Ta5N6 in P6_3/mcm, -0.5% uniaxial strain along [11-20] by PET-OMAD-S (machine-learned potential) → volume 10.8 Å3/atom; vs experiment: unstrained Ta5N6 (P63/mcm): volume = 10.92 Å³/atom (diffraction)
Cs2LiAsBr6 in P4/mmm by DFT (PBEsol) → volume 31.3 Å3/atom